DFT results

Compound  Space group  System  measured  Functional  Remark  Result
Al$_{2}$PAs  R3m  -  -  PET-OMat-S (machine-learned potential)  -  C$_{44}$ 37.73 GPa; isotropic Poisson ratio (VRH) 0.258; Vickers hardness predicted by an empirical model 6.437 GPa; longitudinal sound speed in the polycrystalline material 6.603 km s⁻¹; transverse wave speed c$_{T}$ in a polycrystalline solid 3.773 km s⁻¹; Debye temperature from elastic wave velocities 444.4 K
BAl$_{3}$AsSb$_{3}$  R3m  -  -  SevenNet-l3i5 (machine-learned potential)  -  C$_{44}$ 22.82 GPa; isotropic Poisson ratio (VRH) 0.313; Vickers hardness predicted by an empirical model 3.832 GPa; longitudinal sound speed in the polycrystalline material 4.654 km s⁻¹; transverse wave speed c$_{T}$ in a polycrystalline solid 2.429 km s⁻¹; Debye temperature from elastic wave velocities 274.3 K
fluorite-type lanthanum dihydride  -  -  Debye temperature = 243 K  LDA  -  C$_{44}$ 47.51 GPa; isotropic Poisson ratio (VRH) 0.299; longitudinal sound speed in the polycrystalline material 4.551 km s⁻¹; transverse wave speed c$_{T}$ in a polycrystalline solid 2.437 km s⁻¹; Debye temperature from elastic wave velocities 333.7 K
In2Ga3NAs4  R3m  -  -  PET-MAD-S 1.6 (machine-learned potential)  -  C$_{44}$ 31.38 GPa; isotropic Poisson ratio (VRH) 0.272; Vickers hardness predicted by an empirical model 5.585 GPa; longitudinal sound speed in the polycrystalline material 4.588 km s⁻¹; transverse wave speed c$_{T}$ in a polycrystalline solid 2.569 km s⁻¹; Debye temperature from elastic wave velocities 302.5 K
InGa$_{4}$AsSb$_{4}$  R3m  -  -  PET-OMat-S (machine-learned potential)  -  C$_{44}$ 22.94 GPa
Cd5HgS5Se  P3m1  -  -  Stillinger-Weber (force field)  -  C$_{44}$ 33.40 GPa; isotropic Poisson ratio (VRH) 0.251; longitudinal sound speed in the polycrystalline material 4.472 km s⁻¹; transverse wave speed c$_{T}$ in a polycrystalline solid 2.579 km s⁻¹; Debye temperature from elastic wave velocities 290.3 K
PbCaSb4O12  P-31m  -  -  MACE-MPA-0 (machine-learned potential)  -  C$_{44}$ 37.68 GPa
MgLu$_{2}$Ga  Fm-3m  in the MgLu$_{2}$Al lattice  -  GGA-PBEsol  -  C$_{44}$ 59.53 GPa; isotropic Poisson ratio (VRH) 0.263
Ge5SiN8  I-4  -  -  MACE-MPA-0 (machine-learned potential)  -  C$_{44}$ 129.9 GPa; isotropic Poisson ratio (VRH) 0.282; Vickers hardness predicted by an empirical model 14.40 GPa; longitudinal sound speed in the polycrystalline material 7.761 km s⁻¹; transverse wave speed c$_{T}$ in a polycrystalline solid 4.273 km s⁻¹; Debye temperature from elastic wave velocities 629.4 K
NiAs-type PtBi  P63/mmc  -  Debye temperature = 158 K (from the low-temperature heat capacity, on a single crystal)  MACE-MPA-0 (machine-learned potential)  -  C$_{44}$ 29.57 GPa; isotropic Poisson ratio (VRH) 0.377; longitudinal sound speed in the polycrystalline material 3.111 km s⁻¹; transverse wave speed c$_{T}$ in a polycrystalline solid 1.383 km s⁻¹; Debye temperature from elastic wave velocities 161.9 K
BP  P63/mmc  -  BP (F-43m): Poisson's ratio = 0.19  rev-vdW-DF2  doubtful  C$_{44}$ 7.79 GPa; isotropic Poisson ratio (VRH) 0.227
Pd  Fm-3m  -  C44 = 71.73 GPa (single crystal, 300 K), Poisson's ratio = 0.39 (fcc), longitudinal speed of sound = 4.68 km/s, transverse speed of sound = 1900 m/s, or 1.9 km/s (fcc), Debye temperature = 271 K (calorimetric, limit T to 0 K)  GGA-PBEsol  -  C$_{44}$ 78.19 GPa; isotropic Poisson ratio (VRH) 0.381; longitudinal sound speed in the polycrystalline material 4.799 km s⁻¹; transverse wave speed c$_{T}$ in a polycrystalline solid 2.103 km s⁻¹; Debye temperature from elastic wave velocities 289.3 K
CuMo$_{3}$  R-3m  -  -  EAM (force field)  doubtful: it relaxed to a cell whose proportions differ from the given one's by over 8%  C$_{44}$ 35.90 GPa; isotropic Poisson ratio (VRH) 0.350; longitudinal sound speed in the polycrystalline material 4.398 km s⁻¹; transverse wave speed c$_{T}$ in a polycrystalline solid 2.112 km s⁻¹; Debye temperature from elastic wave velocities 277.9 K
Mn$_{2}$PdAu  Fm-3m  -  -  LDA  not the ground state  C$_{44}$ 89.80 GPa
magnesium antimonide (Mg$_{3}$Sb$_{2}$)  P-3m1  in the Mg$_{3}$Bi$_{2}$ lattice  unstrained Mg3Sb2 (P-3m1): longitudinal speed of sound = 3.79 km/s, transverse speed of sound = 1.984 km/s (polycrystal, resonant ultrasound spectroscopy), Debye temperature = 241 K (single crystal, calorimetric, T^3 term of low-temperature heat capacity)  GGA-PBEsol  -  C$_{44}$ 9.73 GPa; isotropic Poisson ratio (VRH) 0.339; longitudinal sound speed in the polycrystalline material 3.596 km s⁻¹; transverse wave speed c$_{T}$ in a polycrystalline solid 1.775 km s⁻¹; Debye temperature from elastic wave velocities 196.5 K
L12 MgAg$_{3}$  Pm-3m  -  -  GGA-PBEsol  -  C$_{44}$ 51.23 GPa; isotropic Poisson ratio (VRH) 0.346; longitudinal sound speed in the polycrystalline material 4.043 km s⁻¹; transverse wave speed c$_{T}$ in a polycrystalline solid 1.961 km s⁻¹; Debye temperature from elastic wave velocities 255.3 K